DFT results

La<sub>3</sub>LuNa<sub>4</sub>O<sub>4</sub> [I4mm] by optPBE-vdW → enthalpy of formation -2.0 eV per atom
1T-hafnium disulfide, under an applied pressure of 2 GPa by HSE06+D3 → theoretical band gap 1.6 eV; vs lab value: HfS2 (1T, CdI2-type, P-3m1) at ambient pressure: band gap = 1.99 eV (300 K, optical absorption)